Calculated properties

Crystal & Symmetry & Case & Functional & Calculated lowest direct bandgap [eV] & observed \\
\hline
rhombohedral ordered In0.5Al0.5P & R3m, rhombohedral & lattice fixed to that of GaAlP2 & HSE06@PBE & 2.959 & In0.5Al0.5P (zincblende random alloy, F-43m): smallest direct gap 2.6 eV (film, low-temperature optical absorption) \\
tetragonal Pb4SnS5 & I4/mmm, tetragonal & P = 4 GPa & HSE06 & 0.237 & - \\
orthorhombic KLaHf2O6 & Amm2, orthorhombic & - & TPSS & 3.944 & - \\
cubic antiperovskite Na3OCl & - & -2% (111) biaxial strain & GW (G0W0@PBEsol) & 4.209 & - \\